Q: What does PBEsol+DMFT give for Rh3Mn2In (space group P4/mmm, No. 123)?
A: The largest paramagnetic-state d-shell local moment at long times is 3.823 μB and the largest equal-time local magnetic moment of any d shell is 3.950 μB.

Q: What does rVV10 give for C4H16B5NO11 (space group P1, No. 1) (biaxially strained by +1.5% in the (001) plane, cell otherwise fixed) (remark: doubtful: the cell isn't fully relaxed)?
A: The harmonic mean of the directional hole effective masses is 9.094 m₀, the strain-induced change in total energy is 0.656 meV/atom and the average in-plane stress (tensile positive) is 0.672 GPa.

Task: estimate the DFT (PBEsol) result for Ba3Ga2O6 (space group I4/mmm) (at 20 GPa).
Answer: harmonic mean of the directional hole effective masses 1.163 m₀

Task: estimate the rev-vdW-DF2 result for ZnSiS (space group P3m1).
Answer: electronic density of states near the Fermi level (within about 0.2 eV) 0.304 states/eV per atom, average Fermi velocity 8.607 10⁵ m/s, G_VRH 23.87 GPa, Young's modulus E in the Hill approximation 63.85 GPa, elastic constant C11 108.8 GPa and elastic constant C12 31.07 GPa

Task: estimate the DFT (PBEsol) result for Pb3Ag2 (space group P6_3/mmc, No. 194).
Answer: cell volume per atom 26.2 Å³/atom

Task: estimate the r²SCAN+D3(BJ) result for vanadium(III) bromide (VBr3) (space group C2/m, No. 12).
Answer: enthalpy of formation -1.35 eV atom⁻¹
Experiment gives VBr3 (R-3) a formation enthalpy of -433.5 kJ/mol (298 K).

Task: estimate the DFT (r2SCAN) result for Mn2CaO5 (space group Pmmn, No. 59) (fixed CaV2O5 cell).
Answer: net magnetic moment μ 0.75 μB/atom

Q: What does DFT (r2SCAN) give for CuMoO4-III (space group P-1) (-1% biaxial strain in the (001) plane)?
A: The cell volume per atom is 11.0 Å³/atom.
When unstrained CuMoO4 (P-1) is measured, the volume is 11.13 Å³/atom (diffraction).

Q: What does DFT (r2SCAN) give for Bi2MnBaO8 (space group C2/m, No. 12)?
A: The net magnetic moment μ is 0.25 μB/atom.

Q: What does PET-OMat-S (machine-learned potential) give for BiZnSrSb (space group I4/mmm, No. 139)?
A: The G_VRH is 19.24 GPa, the Young's modulus E in the Hill approximation is 49.36 GPa, the elastic constant C11 is 72.54 GPa, the elastic constant C12 is 31.74 GPa, the elastic constant C13 is 25.88 GPa and the elastic constant C33 is 42.83 GPa.

Task: estimate the SCAN result for Sb4Ta2O11 (space group P-1, No. 2) (biaxially strained by +1.5% in the (001) plane).
Answer: calculated lowest direct bandgap 3.042 eV

Task: estimate the DFT (r2SCAN) result for Sc8AsP5Se2 (space group Immm) (on the lattice of Sc8AsP5S2).
Answer: mean nearest-neighbour distance 2.628 Å and average of the 6 shortest interatomic distances from the Se site 2.702 Å